{"formula": "(100) BiCuF2S surface", "sg": "Cmcm, #63", "case": "t_film = 3.8 Å", "xc": "HSE06", "computed band gap [eV]": 3.75}
{"formula": "Nb2Co2In", "sg": "P4/mbm", "case": "(101) surface, 4.2 Å film", "xc": "HISS", "computed band gap [eV]": 0.00}
{"formula": "MoNb4Ta4", "sg": "I4/mmm, #139", "xc": "PBEsol", "computed band gap [eV]": 0.00}
{"formula": "K2CaBr4", "case": "(100) film, about 12 Å thick (on the ordered crystal's own axes), with I for the outermost Br", "xc": "HSE06", "computed band gap [eV]": 4.98}
{"formula": "(100) InRh3 surface", "sg": "I4/mmm, #139", "case": "t_film = 5.9 Å", "xc": "HISS", "computed band gap [eV]": 0.00}
{"formula": "(110) IrRuSc2 surface", "sg": "Fm-3m, #225", "case": "t_film = 4.5 Å", "xc": "TM", "computed band gap [eV]": 0.00}
{"formula": "(100) Al3Co surface", "sg": "P42/mnm, #136", "case": "t_film = 15.5 Å", "xc": "r2SCAN", "computed band gap [eV]": 0.00}
{"formula": "Sr2Pd2Au2As2BiSb", "sg": "Imma", "xc": "r2SCAN", "computed band gap [eV]": 0.00}
{"formula": "(0001) AgPt2Te3 surface", "sg": "P-3m1, #164", "case": "t_film = 15.5 Å", "xc": "HSE06", "remark": "doubtful", "computed band gap [eV]": 0.25}
{"formula": "As4Ga3In3P2", "sg": "Pm, #6", "xc": "B3LYP", "computed band gap [eV]": 1.20}
{"formula": "(001) Au3Ge2Sn2 surface", "sg": "C2/m, #12", "case": "t_film = 18.7 Å", "xc": "HSE06", "computed band gap [eV]": 0.00}
{"formula": "NiSn4", "sg": "P4/nbm, #125", "xc": "PBEsol+DMFT", "computed band gap [eV]": 0.00}
{"formula": "dicopper tin trisulfide", "sg": "Cmc21, #36", "xc": "HSE06", "computed band gap [eV]": 0.77}
{"formula": "AuHfPtZr", "sg": "P4mm, #99", "xc": "HSE06", "computed band gap [eV]": 0.00}
{"formula": "(100) ClIPb surface", "sg": "P4/nmm, #129", "case": "t_film = 9.5 Å", "xc": "HISS+SOC", "computed band gap [eV]": 2.90}
{"formula": "NbTe6Zr2", "sg": "C2/m, #12", "case": "sheet, layer count 1", "xc": "HSE06+D3(BJ)", "computed band gap [eV]": 0.00}
{"formula": "(110) MoNb2V surface", "sg": "F-43m, #216", "case": "t_film = 4.5 Å", "xc": "r2SCAN", "computed band gap [eV]": 0.00}
{"formula": "hexagonal ZrO", "sg": "P-62m", "case": "(10-10) surface, 12.1 Å film", "xc": "HSE06", "computed band gap [eV]": 0.00}
{"formula": "CuTa2O6", "sg": "P-1", "case": "(100) surface, 14.6 Å film", "xc": "HSEsol", "remark": "not the ground state", "computed band gap [eV]": 3.21, "expt.": "bulk CuTa2O6 (phase not stated): band gap 2.4 eV (approximate)"}
{"formula": "La2CrO6", "sg": "C2/c", "case": "(001) surface, 4.0 Å film", "xc": "HISS+SOC", "computed band gap [eV]": 4.56, "expt.": "bulk La2CrO6 (C2/c): band gap 2.39 eV (powder, diffuse reflectance absorption edge)"}
{"formula": "ordered K1.5Na0.5O", "sg": "P-3m1, #164", "xc": "B3PW91", "computed band gap [eV]": 1.86}
{"formula": "(010) FHfS2Tl surface", "sg": "P21/m, #11", "case": "t_film = 5.5 Å", "xc": "r2SCAN", "computed band gap [eV]": 1.43}
{"formula": "AlBaGeZn2", "sg": "I4mm, #107", "xc": "r2SCAN", "computed band gap [eV]": 0.00}
{"formula": "ordered LaTe0.5Se0.25S0.25", "sg": "P2/m, #10", "xc": "LDA", "computed band gap [eV]": 0.00}